First-principles data

| compound | symmetry | case | observed | functional | result |
|---|---|---|---|---|---|
| monoclinic F₈GeSn | C2/m, No. 12 | - | - | LDA | volume per atom 11.5 A^3/atom |
| trigonal HfS₅SeSn₂ | P3m1, No. 156 | - | - | r2SCAN+D3(BJ) | unit-cell parameter a 3.676 Å; unit-cell parameter c 17.95 Å; D_calc 5.181 g cm⁻³; mean nearest-neighbor separation 2.577 Å |
| monoclinic Al₆As₅P | Pm, No. 6 | -4.5% biaxial strain in the (001) plane | - | rSCAN | effective mass of electrons 0.30 mₑ |
| cubic Ba₂O₆RhV | Fm3̄m, No. 225 | - | - | PBE+U | largest single-site spin moment (m_max) 0.000 μ_B |
| rutile HfO2 | P42/mnm | - | - | PET-OMat-S (machine-learned potential) | lowest zone-center optical phonon frequency (negative if imaginary) 93.76 1/cm |
| Cs2ZrI6 | Fm-3m | -0.8% biaxial strain in the (001) plane | - | PBEsol | volume per atom 42.2 A^3/atom |
| trigonal NiPtRu₂ | P3m1, No. 156 | - | - | PBE | D_calc 13.84 g cm⁻³; mean nearest-neighbor separation 2.589 Å; unit-cell parameter a 2.724 Å; unit-cell parameter c 8.517 Å; average distance from the Pt site to its 12 nearest neighbors 2.726 Å |
| tetragonal Br₂Pb | P4₂/mnm, No. 136 | - | Br2Pb (Pnma): volume 30.34 Å³/atom (diffraction) | PET-MAD-S 1.6 (machine-learned potential) | volume per atom 38.6 A^3/atom |